Calculated properties

## NaFeO2 (Pna21)
rev-vdW-DF2 results
lattice constant a: 5.679 Å
b-axis lattice constant: 7.026 Å
c-axis lattice parameter: 5.412 Å
lab value: a = 5.672, b = 7.136, c = 5.377 Å (diffraction, on the paper's own axes)

## auricupride (Cu3Au)
B3LYP results
cell volume per atom: 14.2 Å³ per atom
lab value: volume = 13.08 Å³/atom (diffraction)

## defect chalcopyrite HgGa2S4 (I-4)
r2SCAN-L results
ΔH_f: -0.64 eV per atom

## orthorhombic diruthenium trisilicide
LDA results
lattice constant a: 10.965 Å
b-axis lattice constant: 8.885 Å
c-axis lattice parameter: 5.488 Å
lab value: a = 10.991, b = 8.905, c = 5.495 Å (diffraction, on the paper's own axes)

## barium magnesium tetrafluoride (#36)
PBE0 results
compression modulus: 61 GPa
lab value: bulk modulus = 60.65 GPa (orthorhombic, 293 K, adiabatic, Hill average of single-crystal constants, ultrasonic pulse)

## InAlP2 (#122), r²SCAN-relaxed geometry
G0W0@r2SCAN results
calculated minimum direct band gap: 2.63 eV
lab value: In0.5Al0.5P (zincblende random alloy, F-43m): smallest direct gap = 2.6 eV (film, low-temperature optical absorption)

## PbVO2(SeO3)F (#61), r²SCAN-relaxed geometry
LC-ωPBE results
calculated bandgap energy: 9.30 eV
lab value: PbVO2(SeO3)F (orthorhombic): band gap = 2.69 eV

## 3R-copper indium oxide
PBEsol results
remark: the highest of several in any direction
long-wavelength LO phonon frequency ω_LO: 698 1/cm

## Fe3Al2Si4 (#63)
revPBE+D3 results
lattice constant a: 3.609 Å
b-axis lattice constant: 12.002 Å
c-axis lattice parameter: 9.891 Å
lab value: a = 3.669, b = 12.385, c = 10.147 Å (293 K, diffraction, on the paper's own axes)

## chrysoberyl (beryllium aluminium oxide)
PBE results
calculated minimum direct band gap: 6.10 eV
lab value: band gap = 9.0 eV (chrysoberyl, single crystal)

## SbO2 (Pna21)
HSEsol results
lattice constant a: 5.405 Å
b-axis lattice constant: 4.793 Å
c-axis lattice parameter: 11.721 Å
lab value: a = 5.434, b = 4.809, c = 11.779 Å (diffraction, on the paper's own axes)

## SrIn2As2 (#194)
B3LYP results
compression modulus: 44 GPa